DFT results

Mn3Fe6Ni4Pd2 (P-1) was studied in PBEsol (remark: doubtful), where its volume equals 11 Å³/atom.

Within optB86b-vdW, Ta5Ti3 (Im-3m) is found to have a volume of 17 Å³/atom.

Within r²SCAN+rVV10, Sc4ZrFe5 (P4/mmm) (at 4 GPa) (remark: doubtful) is found to have a density of states within about 0.2 eV of the Fermi level of 1.091 states/eV per atom, a spin polarisation near the Fermi level of -53.19 % and a largest spin moment on one atom of 2.477 μB.

LiGaSnSe4 (I-4) was studied in r2SCAN, where its hole mass (harmonic mean over directions) equals 0.482 m_e.

Within HSE06, RuNiAl2 (P4/mmm) (+3% biaxial strain in the (100) plane) is found to have a calculated band gap of 0.0 eV.

Within PBEsol, Cs2MoI3Br3 (P-3m1) (+2% biaxial strain in the (0001) plane) is found to have a volume of 38 Å³/atom.

Within r2SCAN, SrBi2PbO6 (R3) (on the lattice of SrBi2TiO6) (remark: doubtful) is found to have a mean electron effective mass of 3.06 m_e.

ordered Mg0.2Zn0.8Se0.8Te0.2 (Imm2) was studied in LC-ωPBE (remark: doubtful: the k-mesh, or the interpolation on it, may be too coarse), where its calculated smallest direct gap equals 7.970 eV.

Within r²SCAN+D3(BJ), hydrogen bromide phase III (-1.2% biaxial strain in the (001) plane) is found to have a lattice constant b of 5.181 Å, a density of 3.109 g/cm³, a mean distance to the nearest neighbour of 1.450 Å, a shortest distance from Br to its first shell of neighbours of 1.450 Å, a longest distance from Br to its first shell of neighbours of 1.450 Å and a strain normal to the (001) plane of 0.816 %. Measurements on HBr (Cmc21) find a = 6.12, b = 5.44, c = 5.614 Å (diffraction, on the paper's own axes). Measurements on unstrained HBr (cubic, Fm-3m) find a density of 2.78 g/cm³ (100 K).

Mg3SeTe2 (I-4m2) was studied in LDA, where its lowest optical phonon at the zone centre (negative if imaginary) equals 44.60 cm⁻¹.

Within rVV10, C8H10N2 (P21/c) (at 8 GPa) is found to have a volume of 7 Å³/atom. Measurements on C8H10N2 (P21/c) at ambient pressure find a volume of 9.35 Å³/atom (295 K, diffraction).

Within PBEsol, Sr3Ta2O8 (R-3m) (+2% uniaxial strain along [1-100], other dimensions held) (remark: doubtful) is found to have a hole mass (harmonic mean over directions) of 2.222 m_e.

Within PET-OMat-S (machine-learned potential), Ni5Cu4Ge2Sb (P3m1) is found to have a volume of 13 Å³/atom.

Within PBEsol, rock-salt NaCl is found to have a mean electron effective mass of 0.39 m_e.

gamma-titanium monoaluminide (P4/mmm) was studied in MS2 (remark: doubtful: it includes the strain energy of another functional's geometry), where its formation energy equals -0.4 eV/atom. As measured, it has a formation enthalpy of -72.7 kJ/mol, or -0.377 eV per atom.

Within PBEsol+D3(BJ), As3N5 (C2/c) (at 10 GPa) is found to have a calculated band gap of 1.4 eV.

Within r²SCAN+D3(BJ), orthorhombic copper metagermanate (Pmma) is found to have a longest distance from Cu to its first shell of neighbours of 1.937 Å.

PdNi3Si2 (P-6m2) was studied in PET-OMat-S (machine-learned potential) (remark: without LO-TO splitting), where its highest zone-center phonon frequency equals 395 cm-1.

Within MACE-MPA-0 (machine-learned potential), NiSi2P3 (Cc) is found to have a formation energy of -0.3 eV/atom.

W2GeSn3 (Cm) (+6.75% shear strain between [010] and [001]) was studied in revTPSS, where its calculated band gap equals 0.0 eV.

Within RS-DDH, C12H12CrO6 (R3) is found to have a calculated smallest direct gap of 5.881 eV.

Within PBEsol+U, Gd3Pt2AuIn3 (P-62m) (on the lattice of La3Pt2AuIn3) is found to have a density of states within about 0.2 eV of the Fermi level of 0.628 states/eV per atom, a spin polarisation near the Fermi level of -7.58 % and a largest spin moment on one atom of 6.948 μB.

Within HISS, PuSi3 (P4/mmm) is found to have a calculated band gap of 0.0 eV.

C32H16O6 (P21/c) (at 3 GPa) was studied in rVV10 (remark: doubtful: the cell isn't fully relaxed), where its volume equals 9 Å³/atom. In experiments on C32H16O6 (P21/c) at ambient pressure, the volume is 10.56 Å³/atom (diffraction).

Within MACE-MPA-0 (machine-learned potential), Mn2Pd4InPb (R-3m) is found to have a lowest optical phonon at the zone centre (negative if imaginary) of 48.12 cm⁻¹.

Au2In2Bi (P-3m1) was studied in rMS-RPBEl, where its volume equals 25 Å³/atom.

Ni5Cu (P-6m2) was studied in PET-OMat-S (machine-learned potential), where its formation energy equals 0.0 eV/atom.

In4SiO8 (C2/m) (on the lattice of Y4SiO8) was studied in HSE06, where its calculated smallest direct gap equals 2.447 eV.

Within r2SCAN, SnCdSe2 (P3m1) (on the lattice of PbCdSe2) (remark: doubtful) is found to have a mean electron effective mass of 0.25 m_e.

TiFeN (P4/nmm) (spins up-up-down-down) was studied in AM05, where its density of states within about 0.4 eV of the Fermi level equals 0.760 states/eV per atom, its largest spin moment on one atom equals 1.765 μB and its energy relative to the parallel start equals 122.1 meV per Fe atom.

Ta2Mo5 (R-3m) (-1% biaxial strain in the (10-10) plane) was studied in PBEsol, where its density of states within about 0.2 eV of the Fermi level equals 0.459 states/eV per atom, its energy relative to the unstrained cell equals 4.374 meV/atom and its mean in-plane stress, positive in tension equals -4.229 GPa.

Within EAM (force field), PtPd4Ag3Au (Imm2) (+2.25% shear strain between [001] and [100]) is found to have an energy relative to the unstrained cell of 1.549 meV/atom and a shear stress of 1.416 GPa.